DFT results

GaSe (space group P-6m2), Ir substituting for Se (site 2 of 2), 25% Ir
functional: DD-PBE0
remark: doubtful
largest spin moment on one atom: 0.758 μB

PbMn2Cl6 (space group P-31m), (11-20) surface, 12.9 Å film
functional: EV93
largest spin moment on one atom: 4.492 μB

Sc2IrBiO8 (space group Cmmm)
functional: BEEF-vdW
remark: not the ground state
largest spin moment on one atom: 1.075 μB

BaMnAs2O8 (space group C2/m), (100) surface, 8.1 Å film
functional: PBEsol
remark: not the ground state
largest spin moment on one atom: 1.003 μB

U2N2Te (space group P-3m1)
functional: HISS
largest spin moment on one atom: 1.654 μB

ScIrCoSn (space group F-43m), (110) surface, 4.4 Å film
functional: PBEsol
largest spin moment on one atom: 0.000 μB

Ba12Ni4SiO15 (space group C2)
functional: BEEF-vdW
largest spin moment on one atom: 1.288 μB

CaHe2ZrF6 (space group Fm-3m), neutral V_Zr, 40-atom cell
functional: r2SCAN+D3(BJ)-ATM
remark: doubtful: the cell's symmetry or starting geometry may have kept it from a lower structure
largest spin moment on one atom: 0.669 μB

EuMg2H6 (space group P4/mmm)
functional: PBEsol
largest spin moment on one atom: 6.656 μB

AgNi2GaF8 (space group Cmmm), (100) surface, 10.0 Å film
functional: HISS
largest spin moment on one atom: 1.829 μB

double perovskite Ca2FeOsO6, (010) surface, 5.5 Å film
functional: HSE06
remark: doubtful
largest spin moment on one atom: 3.987 μB

BaMo2F8 (space group Immm), (010) surface, 4.2 Å film
functional: r2SCAN
remark: not the ground state
largest spin moment on one atom: 1.949 μB

Rb2VCl4Br2 (space group I4/mmm)
functional: HSE06
largest spin moment on one atom: 1.094 μB

InSnCrF6 (space group P3), nanosheet, 1 layer
functional: HSEsol
largest spin moment on one atom: 2.873 μB

CoC4N6 (space group Pnnm)
functional: r2SCAN
largest spin moment on one atom: 0.900 μB
lab value: ordered moment 2.67 μB (for Co, neutron powder diffraction)

Mn2GeI6 (space group P-31m), sheet, 1 layer
functional: LDA
remark: not the ground state
largest spin moment on one atom: 4.290 μB